double perovskite Ba2MgTeO6: theory against experiment

Highest zone-center phonon (calculated without LO-TO splitting)
- expt.: 724 cm⁻¹ (powder, Raman)
- calculated, PET-OMat-S (machine-learned potential): 677.2 cm⁻¹
- calculated, SevenNet-l3i5 (machine-learned potential): 682.1 cm⁻¹
- calculated, PET-OMAD-S (machine-learned potential): 703.6 cm⁻¹
- calculated, MACE-MPA-0 (machine-learned potential): 663.8 cm⁻¹
- calculated, DFT-LDA: 727.9 cm⁻¹
- calculated, r2SCAN meta-GGA: 718 cm⁻¹
- calculated, MACE-MPA-0+D3(BJ) (machine-learned potential): 684.5 cm⁻¹
- calculated, DFT (PBE): 682.5 cm⁻¹
- calculated, DFT (PBEsol): 714.3 cm⁻¹